DFT results

formula & space group & system & method & remark & result & experimental value \\
\hline
CNi3Zn & Pm-3m & point defect Mg_Zn, 1/8 substitution & DFT-LDA & doubtful: it includes the strain energy of another functional's geometry & substitutional energy -0.82 eV & - \\
Zr3Co2In3 & P31m & neutral Zr-on-Co antisite, 24-atom cell, from the pure elements & r2SCAN+rVV10 & - & defect formation energy 2.38 eV & - \\
Ta3Mo3S5NSe6 & - & sheet, middle pair & r²SCAN & doubtful: the cells may differ in a second way, such as a distortion that only some of them made, so their differences needn't come from the stated change & near-Fermi-level density of states (DOS, window half-width ≈ 0.4 eV) 0.419 states/eV per atom & - \\
MoNbS10Ta3 & R3m & point defect V_S (q = 0) (site 6 of 10), relative to the pure elements, supercell of 45 atoms & DFT-LDA & doubtful: it includes the strain energy of another functional's geometry & defect formation energy 3.14 eV & - \\
Al4Ir3Pt & P4/mmm & - & r2SCAN+SOC & doubtful: it includes the strain energy of another functional's geometry & formation enthalpy -0.99 eV/atom & - \\
Nb2PtTe6 & C2/m & - & vdW-DF-C09 & - & near-Fermi-level density of states (DOS, window half-width ≈ 0.4 eV) 0.328 states/eV per atom & - \\
BaO4Y2 & Fd-3m & point defect Y_i (q = 0), simulation box of 28 atoms & AM05 & doubtful: the moment doesn't fit the electron count, so bands are partly filled on this k-mesh & total spin moment ms of the cell 0.876 Bohr magnetons; highest spin moment of any atom 0.135 Bohr magnetons & - \\
ordered AlAs0.75Sb0.25 & I-42m & point defect Bi_Sb, 1/4 substitution & r2SCAN-L & - & substitutional energy 0.72 eV & - \\
La2SnSe & - & (010) film, about 12 Å thick (on the ordered crystal's own axes), with Y for the outermost La & GGA-PBEsol & - & vacuum work function 3.29 eV & - \\
ilmenite-type GeMgO3 & R-3 & point defect C_Ge, 1/8 substitution & GW (G0W0@HSE06) & - & calculated widest gap in the density of states around EF 6.362 eV; calculated occupied-unoccupied gap 6.362 eV & undoped GeMgO3 (Pbca): optical gap 5.68 eV (polycrystal, 295 K, diffuse reflectance) \\
1T-SiTe2 & P-3m1 & Al substituting for Si, 6.25% Al & MS0 & - & near-Fermi-level density of states (DOS, window half-width ≈ 0.4 eV) 0.403 states/eV per atom & - \\
GaIn5P3Sb3 & P3m1 & point defect Bi_Sb (site 1 of 3), 1/9 substitution & GGA-PBEsol & - & substitutional energy 0.39 eV & - \\